According to r²SCAN+rVV10, C₁₃H₁₈N₂O₆ [P1̄, triclinic] has a volume of 8 A^3/atom.
At the r2SCAN meta-GGA level, HfCrAl5 [P4/mmm] shows a volume of 17 A^3/atom.
At the r2SCAN meta-GGA level, La₂C₂Te [C2/c, monoclinic] shows a volume of 24 A^3/atom.
According to r2SCAN meta-GGA, CsNbO₃ [P2₁/c, monoclinic] has a volume of 19 A^3/atom. As measured, it has a volume of 18.67 Å³/atom (diffraction).
At the r2SCAN meta-GGA level, Na₂UTiO₆ [R3, rhombohedral] shows a volume of 13 A^3/atom.
According to r2SCAN meta-GGA, Na₂CrHf₂S₆ [C2/m, monoclinic] has a volume of 21 A^3/atom.
According to r²SCAN+rVV10, RbK₂LiI₄ [Cmcm, orthorhombic] has a volume of 42 A^3/atom.
At the r²SCAN+rVV10 level, LiHg2Br5 [P1] shows a volume of 29 A^3/atom.
According to r²SCAN+rVV10, InZr₄Se₈ [R3̄m, rhombohedral] has a volume of 28 A^3/atom.
At the r²SCAN+rVV10 level, Y₈Bi₃AsTe₄ [R3̄m, rhombohedral] shows a volume of 29 A^3/atom.
According to r2SCAN meta-GGA, CeZnF₆ [R3̄, rhombohedral] has a volume of 16 A^3/atom.
According to r2SCAN meta-GGA, CuAu₁₂Zn₇ [R3̄, rhombohedral] has a volume of 17 A^3/atom.
According to r2SCAN meta-GGA, Sc₅Hf₃As₈ [R3̄m, rhombohedral] has a volume of 20 A^3/atom.
According to r2SCAN meta-GGA, Y5Fe2S2 [Cmcm] has a volume of 22 A^3/atom.
At the r2SCAN meta-GGA level, Ca₂PdAg₆ [C2/m, monoclinic] shows a volume of 20 A^3/atom.
According to r2SCAN meta-GGA, Rh₂PdInB [P4/mmm, tetragonal] has a volume of 14 A^3/atom.
At the r2SCAN meta-GGA level, ordered Sr₀.₈Ca₀.₂ [C2/m, monoclinic] shows a volume of 54 A^3/atom.
According to r2SCAN meta-GGA, Sr₂CaSbO₆ [C2/m, monoclinic] has a volume of 14 A^3/atom.
At the r²SCAN+U level, RbCeMgCl₆ [P3̄1c, trigonal] shows a volume of 33 A^3/atom.
According to r²SCAN+rVV10, ordered ZrI₀.₅Br₂.₅ [Amm2, orthorhombic] has a volume of 32 A^3/atom.
At the r²SCAN+rVV10 level, Y6ScSe8 [Fm-3m] shows a volume of 25 A^3/atom.
According to r2SCAN meta-GGA, Rb₂LiBrF₆ [Pmmn, orthorhombic] has a volume of 16 A^3/atom.
At the r²SCAN+rVV10 level, TlVCl₆ [R3̄, rhombohedral] shows a volume of 24 A^3/atom.
At the r2SCAN meta-GGA level, Ruddlesden–Popper Sr₃Rh₂O₇ shows a volume of 13 A^3/atom.
At the r2SCAN meta-GGA level, ErCrO4(OH) [P21/c] shows a volume of 12 A^3/atom.
According to r2SCAN meta-GGA, RuPt₂ [Immm, orthorhombic] has a volume of 15 A^3/atom.
At the r2SCAN meta-GGA level, Y₂CuAu₃Ge₄ [P4̄m2, tetragonal] shows a volume of 19 A^3/atom.
At the r2SCAN meta-GGA level, TaPd2Cu [Pmmn] shows a volume of 15 A^3/atom.
According to r²SCAN+rVV10, Rb₂LiGaCl₆ [P3̄m1, trigonal] has a volume of 25 A^3/atom.
According to r2SCAN meta-GGA, AgF [Cmcm, orthorhombic] has a volume of 14 A^3/atom. Experiment gives AgF (Fm-3m) a volume of 14.89 Å³/atom (diffraction).
According to r2SCAN meta-GGA, Ca₃AgGa [Cmcm, orthorhombic] has a volume of 28 A^3/atom.
At the r²SCAN+rVV10 level, HfTe₃ [Cmcm, orthorhombic] shows a volume of 30 A^3/atom.